According to HSE06, a substitutional Au impurity at the Ge site in Sr2GeO4 (strontium orthogermanate) in P2_1/c (1 in every 4 substituted) has a calculated largest eigenvalue gap in the neighborhood of the Fermi level of 2.002 eV, a calculated gap between the highest occupied and lowest unoccupied levels of 1.429 eV, a cell spin magnetic moment of 1 μB and a largest single-site spin moment (m_max) of 0.357 μB.
At the HSE06 level, Ag2CdSiSe3Te in Cm shows a calculated largest eigenvalue gap in the neighborhood of the Fermi level of 1.243 eV and a calculated gap between the highest occupied and lowest unoccupied levels of 1.243 eV.
According to LDA, an atomically thin sheet of ordered PtS0.5Se1.5 has a calculated largest eigenvalue gap in the neighborhood of the Fermi level of 1.280 eV and a calculated gap between the highest occupied and lowest unoccupied levels of 1.280 eV.
At the r2SCAN+D3(BJ)-ATM level, neutral Hf on the Cd site (site 3 of 3) in Cd3Ga2HfO8 in Cm (28-atom supercell) shows a calculated largest eigenvalue gap in the neighborhood of the Fermi level of 1.362 eV and a calculated gap between the highest occupied and lowest unoccupied levels of 0.577 eV.
According to HSE06, Cu substituting for Ag in AgAl3As2Te2 in P-4m2 (1 in 4) has a calculated largest eigenvalue gap in the neighborhood of the Fermi level of 1.592 eV and a calculated gap between the highest occupied and lowest unoccupied levels of 1.592 eV.
According to r2SCANh+SOC, ordered Ga0.75Al0.25P0.5Sb0.5 in Cmm2 has a calculated largest eigenvalue gap in the neighborhood of the Fermi level of 0.900 eV and a calculated gap between the highest occupied and lowest unoccupied levels of 0.900 eV.
At the LDA level, a neutral Ga-site vacancy (site 4 of 4) in ordered In0.125Ga0.875P in Amm2 (32-atom supercell) shows a calculated largest eigenvalue gap in the neighborhood of the Fermi level of 0.927 eV and a calculated gap between the highest occupied and lowest unoccupied levels of 0.000 eV.
At the GW (G₀W₀@r2SCAN) level, a substitutional Hg impurity at the Zn site (site 1 of 3) in ordered Mg0.125Cd0.125Zn0.75S in P-42m (1 in every 12 substituted) shows a calculated largest eigenvalue gap in the neighborhood of the Fermi level of 3.190 eV and a calculated gap between the highest occupied and lowest unoccupied levels of 3.190 eV.
According to B1WC, neutral Ge on the Cd site in Ag2CdGeTe4 in I-4 (32-atom supercell) (remark: doubtful) has a calculated largest eigenvalue gap in the neighborhood of the Fermi level of 0.700 eV.
According to HSE06, Pb substituting for Ge in α-PbO2-type GeO2 in Pbcn (1 in 8) has a calculated largest eigenvalue gap in the neighborhood of the Fermi level of 3.280 eV and a calculated gap between the highest occupied and lowest unoccupied levels of 3.280 eV. As measured, undoped GeO2 (rutile, P42/mnm) has a band gap of 4.68 eV.
According to CAM-B3LYP, a substitutional Ge impurity at the vanadium site in scheelite lutetium orthovanadate (1 in every 4 substituted) (remark: doubtful: a hybrid seldom loses a moment, so this one has probably kept a false state from its start) has a calculated largest eigenvalue gap in the neighborhood of the Fermi level of 5.288 eV, a calculated gap between the highest occupied and lowest unoccupied levels of 0.000 eV, a cell spin magnetic moment of 0.000 μB and a largest single-site spin moment (m_max) of 0.000 μB. Measurements on undoped LuVO4 (I41/amd) find a band gap of 3.8 eV (single crystal).
According to r2SCAN+rVV10, ordered CuAlS0.5Se1.5 in C2 has a calculated largest eigenvalue gap in the neighborhood of the Fermi level of 1.609 eV and a calculated gap between the highest occupied and lowest unoccupied levels of 1.609 eV.
At the GW (G₀W₀@r2SCAN) level, a substitutional Ca impurity at the Mg site in NaMgSb in P4/nmm (1 in every 16 substituted) shows a calculated largest eigenvalue gap in the neighborhood of the Fermi level of 1.793 eV and a calculated gap between the highest occupied and lowest unoccupied levels of 1.793 eV.
According to r2SCAN, a substitutional Lu impurity at the vanadium site in LaVO4 (lanthanum vanadate) in P2_1/c (1 in every 4 substituted) (remark: doubtful) has a calculated largest eigenvalue gap in the neighborhood of the Fermi level of 1.872 eV. In the lab, LaVO4 (P21/c) shows an optical gap of 3.4 eV (roughly, from a Tauc plot that assumes an indirect gap, at room temperature, by diffuse reflectance, on a polycrystal).
According to HISS, In3SbTe6 in P2_1/m has a calculated largest eigenvalue gap in the neighborhood of the Fermi level of 0.564 eV and a calculated gap between the highest occupied and lowest unoccupied levels of 0.564 eV.
According to rev-vdW-DF2, a neutral interstitial Li atom in ordered Cd0.125Zn0.875S0.75Se0.25 in P3m1 (48-atom supercell) has a calculated largest eigenvalue gap in the neighborhood of the Fermi level of 1.288 eV and a calculated gap between the highest occupied and lowest unoccupied levels of 0.000 eV.
At the HISS level, a neutral O vacancy in SrGd2O4 in Fd-3m (28-atom cell) shows a calculated largest eigenvalue gap in the neighborhood of the Fermi level of 3.704 eV, a calculated gap between the highest occupied and lowest unoccupied levels of 1.530 eV, a cell spin magnetic moment of 56 μB and a largest single-site spin moment (m_max) of 6.931 μB.
According to LDA, MgCdZnO3 in P2/m has a calculated largest eigenvalue gap in the neighborhood of the Fermi level of 0.484 eV and a calculated gap between the highest occupied and lowest unoccupied levels of 0.484 eV.
According to r2SCAN0, neutral S on the Se site (site 3 of 3) in ordered Cd0.75Zn0.25S0.25Se0.75 in Pm (32-atom supercell) has a calculated largest eigenvalue gap in the neighborhood of the Fermi level of 2.589 eV and a calculated gap between the highest occupied and lowest unoccupied levels of 2.589 eV.
According to PBEsol, a substitutional As impurity at the S site (site 1 of 3) in LiBa2GaS4 in P2_1/m (1 in every 16 substituted) (remark: doubtful) has a calculated largest eigenvalue gap in the neighborhood of the Fermi level of 1.175 eV. When undoped LiBa2GaS4 (P21/m) is measured, the band gap is 3.54 eV (diffuse reflectance).
At the HSE06 level, a substitutional Ni impurity at the Cu site (site 1 of 2) in kesterite BeCu2SnSe4 (1 in every 8 substituted) shows a calculated largest eigenvalue gap in the neighborhood of the Fermi level of 1.058 eV, a calculated gap between the highest occupied and lowest unoccupied levels of 1.058 eV, a cell spin magnetic moment of 1 μB and a largest single-site spin moment (m_max) of 0.911 μB.
According to HSE06, a neutral Zr vacancy in ZrNbO4 in C2/m (36-atom cell) has a calculated largest eigenvalue gap in the neighborhood of the Fermi level of 3.163 eV and a calculated gap between the highest occupied and lowest unoccupied levels of 1.559 eV.
At the SCAN+rVV10 level, a neutral O-site vacancy in BaSbAsO6 in P312 (27-atom supercell) shows a calculated largest eigenvalue gap in the neighborhood of the Fermi level of 2.554 eV and a calculated gap between the highest occupied and lowest unoccupied levels of 2.554 eV.
At the SCAN level, ordered WS0.5Te1.5 in Pmn2_1 shows a calculated largest eigenvalue gap in the neighborhood of the Fermi level of 0.740 eV and a calculated gap between the highest occupied and lowest unoccupied levels of 0.740 eV.
At the r2SCAN level, Sr3BeN2O in P4/mmm shows a calculated largest eigenvalue gap in the neighborhood of the Fermi level of 1.508 eV and a calculated gap between the highest occupied and lowest unoccupied levels of 1.508 eV.
At the HSE06 level, Cu2HgSiSeTe3 in Cm shows a calculated largest eigenvalue gap in the neighborhood of the Fermi level of 0.782 eV and a calculated gap between the highest occupied and lowest unoccupied levels of 0.782 eV.
According to HSE06, a substitutional Zr impurity at the Ti site in Tl3TiOF5 in P1 (1 in every 4 substituted) has a calculated largest eigenvalue gap in the neighborhood of the Fermi level of 4.504 eV and a calculated gap between the highest occupied and lowest unoccupied levels of 4.504 eV.
At the DD-r2SCANH level, Mg2Cd3HgTe6 in P-4m2 shows a calculated largest eigenvalue gap in the neighborhood of the Fermi level of 1.840 eV and a calculated gap between the highest occupied and lowest unoccupied levels of 1.840 eV.
According to HSE06, a substitutional Cl impurity at the F site (5-fold site) in Rb2CuF5 in P4/mmm (1 in every 20 substituted) has a calculated largest eigenvalue gap in the neighborhood of the Fermi level of 3.192 eV, a calculated gap between the highest occupied and lowest unoccupied levels of 2.470 eV, a cell spin magnetic moment of 4 μB and a largest single-site spin moment (m_max) of 1.286 μB.
According to HSE06, a substitutional Ga impurity at the Os site in Rb2OsF2Br4 in C2/m (1 in every 4 substituted) has a calculated largest eigenvalue gap in the neighborhood of the Fermi level of 1.054 eV, a calculated gap between the highest occupied and lowest unoccupied levels of 0.000 eV, a cell spin magnetic moment of 7 μB and a largest single-site spin moment (m_max) of 1.512 μB.
At the HSE12s level, Hg substituting for Zn (site 2 of 3) in Mg3Cd2Zn3Se8 in Pm (1 in 6) shows a calculated largest eigenvalue gap in the neighborhood of the Fermi level of 2.196 eV and a calculated gap between the highest occupied and lowest unoccupied levels of 2.196 eV.
According to HSE06, a neutral Co vacancy in CaCoC2O6 in R-3 (40-atom cell) (remark: doubtful: the result may have an error that comes from the set-up or the analysis) has a calculated largest eigenvalue gap in the neighborhood of the Fermi level of 2.034 eV.